We ran WC on Tl3AsSe3 (space group R3m) and found that its volume per atom is 28.4 Å³ per atom. Measurements on it find a volume of 28.50 Å³/atom (diffraction).

When MgO6Sb2 (space group P-42_1m) is calculated with MACE-MPA-0 (machine-learned potential), the volume per atom is 12.0 Å³ per atom. In the lab, MgO6Sb2 (P42/mnm) shows a volume of 10.97 Å³/atom (diffraction).

We ran DFT (LDA) on HfN2Nb (space group P-6m2) and found that its volume per atom is 10.9 Å³ per atom.

When PtRu3Si5V (space group P4mm) is calculated with DFT (r2SCAN), the volume per atom is 12.8 Å³ per atom.

We ran DFT (PBE) on ordered Hf0.5Zr0.5N (space group P4/mmm) ((001) plane strained biaxially by +1%) and found that its volume per atom is 12.1 Å³ per atom.

When LiMnO4P (space group I-4) is calculated with DFT (PBE), the volume per atom is 12.8 Å³ per atom. In the lab, LiMnO4P (Pnma) shows a volume of 10.81 Å³/atom (diffraction).

We ran DFT (PBEsol) on AlB2 (space group P6/mmm) and found that its volume per atom is 8.5 Å³ per atom.

When C5Ta3W2 (space group R-3m) (under 4 GPa pressure) is calculated with DFT (r2SCAN), the volume per atom is 10.7 Å³ per atom.

When YGaN2 (space group R-3m) is calculated with WC, the volume per atom is 11.8 Å³ per atom.

When B2 MgSc is calculated with DFT (PBEsol), the volume per atom is 22.6 Å³ per atom.

We ran PBE+D3(BJ) on zinc-blende AsGa (space group F-43m) ((001) plane strained biaxially by +3%) and found that its volume per atom is 23.9 Å³ per atom. Measurements on unstrained AsGa (F-43m) find a volume of 22.59 Å³/atom (diffraction).

We ran MACE-MPA-0 (machine-learned potential) on Cd2Ta2O7 (space group Fd-3m) and found that its volume per atom is 13.3 Å³ per atom. In the lab, it shows a volume of 12.71 Å³/atom (diffraction).

When Co2Si2TiV (space group Pmc2_1) (uniaxial [001] strain of -2.4%) is calculated with PET-OMat-S (machine-learned potential), the volume per atom is 12.4 Å³ per atom.

We ran DFT (PBEsol) on ordered Sc0.5In0.5N (space group R-3m) and found that its volume per atom is 11.9 Å³ per atom.

When CdS3Zn2 (space group P6_3mc) is calculated with DFT (PBE), the volume per atom is 22.2 Å³ per atom.

We ran PBE+D3(BJ) on MgO4Sn3 (space group Amm2) ((001) plane strained biaxially by -0.8%) and found that its volume per atom is 17.1 Å³ per atom.

When defect chalcopyrite Ga2S4Zn is calculated with DFT (PBE), the volume per atom is 21.6 Å³ per atom.

We ran MACE-MPA-0 (machine-learned potential) on BaSrTi2O6 (space group P4mm) and found that its volume per atom is 12.8 Å³ per atom.

When Cs4BiSbCl12 (space group P-3m1) is calculated with DFT (PBE), the volume per atom is 38.1 Å³ per atom.

When BrCdCsI2 (space group Pmm2) is calculated with MACE-MPA-0 (machine-learned potential), the volume per atom is 41.2 Å³ per atom.

When InAlAsSb (space group R3m) is calculated with DFT (PBE), the volume per atom is 29.5 Å³ per atom.

When rhombohedral GeTe ((0001) plane strained biaxially by +1.5%) is calculated with DFT (PBE), the volume per atom is 28.4 Å³ per atom. When unstrained GeTe (Fm-3m) is measured, the volume is 26.81 Å³/atom (diffraction).

When NaBeSb (space group P63/mmc) (-0.8% biaxial strain in the (0001) plane) is calculated with SevenNet-0+D3(BJ) (machine-learned potential), the volume per atom is 21.9 Å³ per atom. As measured, unstrained NaBeSb (P63/mmc) has a volume of 23.10 Å³/atom (diffraction).

We ran PET-OMat-S (machine-learned potential) on FeNiPt2 (space group P2/m) and found that its volume per atom is 13.8 Å³ per atom.

When BiGaPd3S2 (space group R-3m) ((10-10) plane strained biaxially by -3%) is calculated with SevenNet-l3i5 (machine-learned potential), the volume per atom is 18.7 Å³ per atom.

When fluorite CeO2 ((111) plane strained biaxially by +1%) is calculated with DFT (PBEsol), the volume per atom is 13.2 Å³ per atom. In the lab, unstrained CeO2 (Fm-3m) shows a volume of 13.19 Å³/atom (295 K, diffraction).

We ran PBE+D3 on Al4NP3 (space group P-43m) and found that its volume per atom is 17.4 Å³ per atom.

When zinc-blende GaN is calculated with PBE+D3, the volume per atom is 11.7 Å³ per atom. In the lab, GaN (P63mc) shows a volume of 11.52 Å³/atom (diffraction).

We ran r²SCAN+rVV10 on NTa (space group P6_3/mmc) ((0001) plane strained biaxially by -3%) and found that its volume per atom is 10.2 Å³ per atom. In experiments on unstrained NTa (P63/mmc), the volume is 9.89 Å³/atom (diffraction).

We ran DFT (PBEsol) on Ca2HfNbO6 (space group P4/mmm) and found that its volume per atom is 13.0 Å³ per atom.

When ordered Sc0.75Al0.25N (space group R-3m) (uniaxial [11-20] strain of -2%) is calculated with DFT (PBEsol), the volume per atom is 10.4 Å³ per atom.

When ClCsGeI2 (space group Pmmm) is calculated with PET-OMAD-S (machine-learned potential), the volume per atom is 36.0 Å³ per atom.